Simulation summary

| formula | space group | case | method | remark | result | observed |
|---|---|---|---|---|---|---|
| half-Heusler TiIrAs | #216 | (110)-oriented surface, 4.2 Å thick film | HISS+SOC | - | calculated bandgap energy 0.47 eV | - |
| ZnO | R3m | neutral Zn vacancy (site 1 of 4), 32-atom cell | HSE06 hybrid DFT | - | calculated largest energy gap near the Fermi level 1.700 eV; calculated HOMO-LUMO gap 0.357 eV; total magnetization of the cell 2 Bohr magnetons; maximum spin magnetic moment on a single atom 0.532 Bohr magnetons | undoped ZnO (hexagonal): band gap 3.2 eV (300 K, direct) |
| rhombohedral ordered ScAs0.5Sb0.5 | #166 | Sn incorporated on the Sb sublattice, 1-in-7 replacement | HSE06 hybrid DFT | doubtful: it includes the strain energy of another functional's geometry | substitution energy 1.44 eV | - |
| trigonal Pt1 S6 Se2 Sn3 | #156 | Sb incorporated on the Se sublattice (next to 3 Pt), 1-in-6 replacement | DFT-LDA | doubtful: it includes the strain energy of another functional's geometry | substitution energy 0.81 eV | - |
| Na4SnSe4 | P-421c | - | DFT (PBEsol) | - | mean atomic volume 26.6 Å3/atom | - |
| Ca2SnO4 | Pbam | Y substituting for Ca, 1 in 8 | DFT (PBEsol) | - | calculated largest energy gap near the Fermi level 2.641 eV; calculated HOMO-LUMO gap 0.000 eV | undoped Ca2SnO4 (Pbam): band gap 5.05 eV |
| monoclinic ordered Cd0.125Hg0.125Zn0.75Te | #8 | neutral Te vacancy (site 2 of 8), 32-atom supercell, referenced to the pure elements | HSE06 hybrid DFT | - | E_f 3.23 eV | - |
| hexagonal Cu1 Ni2 Ru1 | #187 | - | HSE06 hybrid DFT | - | density of electronic states g(E) within roughly 0.2 eV on either side of the Fermi level 0.579 states/eV per atom; mean Fermi speed 5.629 10⁵ m/s | - |
| tetragonal In2 Sb1 Se1 | #123 | (110)-oriented surface, 5.9 Å thick film | DFT-LDA | - | density of electronic states g(E) within roughly 0.2 eV on either side of the Fermi level 0.335 states/eV per atom | - |
| rhombohedral S8 V1 Zr3 | #166 | atomically thin sheet, 1 layer thick | DFT-LDA | - | density of electronic states g(E) within roughly 0.2 eV on either side of the Fermi level 0.400 states/eV per atom; spin polarization near the Fermi level 98.93 %; maximum spin magnetic moment on a single atom 1.170 Bohr magnetons | - |
| cassiterite (SnO2) | - | Pt incorporated on the Sn sublattice, 1-in-8 replacement | HSE06 hybrid DFT | - | calculated largest energy gap near the Fermi level 2.706 eV; calculated HOMO-LUMO gap 2.706 eV | undoped SnO2 (rutile, P42/mnm): band gap 3.7 eV |
| tetragonal Ba1 Ca3 O1 Sb2 | #107 | - | DFT (PBEsol) | - | bulk modulus B 41 GPa | - |
| monoclinic Br4 In1 K2 Na1 | #10 | - | DD-r2SCANH | - | calculated largest energy gap near the Fermi level 4.948 eV; calculated HOMO-LUMO gap 4.948 eV | - |
| triclinic Ag4 Au5 Zn4 | #2 | neutral native Au interstitial, 26-site supercell | SOGGA11 | doubtful: the cell, or its vacuum, may be too small for this result | density of electronic states g(E) within roughly 0.4 eV on either side of the Fermi level 0.258 states/eV per atom | - |
| hexagonal ordered Ta0.75Nb0.25Co3 | #187 | - | OFR2 | - | density of electronic states g(E) within roughly 0.4 eV on either side of the Fermi level 0.987 states/eV per atom | - |
| orthorhombic Al1 P1 Ru2 | #63 | (100)-oriented surface, 4.6 Å thick film | r2SCAN meta-GGA | - | mean nearest-neighbour distance 2.321 Å; slab thickness between the outermost nuclei 3.509 Å; closest atom–atom distance 2.222 Å | - |
| tetragonal F2 O1 Pb2 | #137 | (100)-oriented surface, 16.3 Å thick film | HSE06 hybrid DFT | - | ionization potential (IP) 7.05 eV | - |
| triclinic Ge1 Se3 Tl2 | #2 | S incorporated on the Se sublattice (site 2 of 3), 1-in-18 replacement | DFT-LDA | doubtful: it includes the strain energy of another functional's geometry | substitution energy -0.27 eV | - |
| cubic Ba2 Fe1 O6 Ta1 | #225 | Sn incorporated on the Fe sublattice, 1-in-4 replacement | PBEsol+DMFT | not the ground state | maximum dynamically screened moment of a d shell in the paramagnetic state 4.731 Bohr magnetons; max. instantaneous d moment 4.756 Bohr magnetons | - |
| YScCu | I4mm | neutral Y-on-Sc antisite, 27-atom cell, from the pure elements | r2SCAN meta-GGA | - | E_f 0.11 eV | - |
| orthorhombic In1 Mg1 Sc2 | #47 | (110)-oriented surface, 7.7 Å thick film | SG4 | - | density of electronic states g(E) within roughly 0.2 eV on either side of the Fermi level 1.373 states/eV per atom | - |
| tetragonal In1 N3 Sc1 Y1 | #129 | (100)-oriented surface, 9.9 Å thick film | DFT (PBEsol) | - | ionization potential (IP) 3.84 eV | - |
| cubic Ag1 Sb1 Sn1 | #216 | neutral Sb vacancy, 24-site supercell | r2SCAN meta-GGA | - | mean outward displacement of first-shell atoms from the defect site 0.018 Å; largest displacement magnitude among host-lattice atoms 0.106 Å | - |
| AgC4NH3I | P-1 | neutral I vacancy, 60-atom cell | r2SCANh | - | calculated largest energy gap near the Fermi level 2.364 eV; total magnetization of the cell 1 Bohr magnetons; maximum spin magnetic moment on a single atom 0.066 Bohr magnetons | undoped AgC4NH3I (P-1): optical gap 2.92 eV (powder, diffuse reflectance) |